First-principles data

Tl2Al3P3S3 (Pm, #6) by PBEsol => V/N 23.4 Å^3/atom
Al4N3P (Pmm2, #25) by r2SCAN => V/N 12.4 Å^3/atom
HgCdS2 (P-4m2, #115), 4/4 superlattice by PET-MAD-S 1.6 (machine-learned potential) => V/N 25.8 Å^3/atom
AlCuNiNb (P63mc, #186) by r2SCAN => V/N 13.8 Å^3/atom
Na2GeMoN4 (I-4, #82), uniaxially strained by -1.6% along [001] by PET-OMat-S+D3(BJ) (machine-learned potential) => V/N 14.0 Å^3/atom
MoBa3O6 (C2/m, #12), under biaxial strain of +2% in the (010) plane by PET-MAD-S 1.6 (machine-learned potential) => V/N 17.2 Å^3/atom
Mg2K2PAs (P4mm, #99) by LAK => V/N 25.7 Å^3/atom
In2CuPSe2 (I-4m2, #119) by PET-OMat-S (machine-learned potential) => V/N 25.7 Å^3/atom
Ca3BaSe4 (P4/mmm, #123), external pressure of 2 GPa by HSE06 => V/N 28.1 Å^3/atom
WSnS4 (Cm, #8) by r²SCAN+rVV10+SOC => V/N 20.9 Å^3/atom
Al3GaBP5 (R3m, #160) by PBEsol => V/N 18.6 Å^3/atom
Pt2SeS (Fmmm) by HSE06 => V/N 20.1 Å^3/atom
Ga2PN (P4/mmm, #123) by GAM => V/N 13.8 Å^3/atom
SiC (P63/mmc, #194) by r2SCAN => V/N 8.3 Å^3/atom; vs experiment: SiC (R3m): volume 10.34 Å³/atom (diffraction)
Mg2SrO3 (Immm, #71) by LDA => V/N 11.7 Å^3/atom
TlCl2Br (Cm, #8) by vdW-DF-cx => V/N 29.8 Å^3/atom
ZnInScSe3 (Cmcm, #63) by AM05 => V/N 23.9 Å^3/atom
Pt2B (Pnnm, #58) by r²SCAN+SOC => V/N 13.1 Å^3/atom
Mo5W (Cmmm, #65) by r2SCAN => V/N 15.7 Å^3/atom
Ba9Te2Se (C2/m) by MACE-MPA-0 (machine-learned potential) => V/N 56.2 Å^3/atom
ZrSi2C3 (Imm2, #44) by HSE06 => V/N 12.1 Å^3/atom
CuIr2Ba (R3m, #160) by r2SCAN => V/N 22.7 Å^3/atom
anhydrite II (CaSO4) by PBEsol => V/N 12.6 Å^3/atom; vs experiment: volume 12.72 Å³/atom (diffraction)
CdMgSSe (P3m1, #156), under biaxial strain of -0.5% in the (0001) plane by PBEsol+D3 => V/N 24.6 Å^3/atom